r2SCAN+rVV10 predicts that Mg6As3P in Ia-3, cubic has an elastic shear modulus of 31 GPa and a Young's modulus (Y) of 80 GPa. Experimentally, GeTe (R3m) has a shear modulus of 20 GPa (resonant ultrasound spectroscopy at room temperature) and a Young's modulus of 50.9 GPa (resonant ultrasound spectroscopy at room temperature). r2SCAN+rVV10 gives rock-salt germanium telluride an elastic shear modulus of 48 GPa and a Young's modulus (Y) of 110 GPa.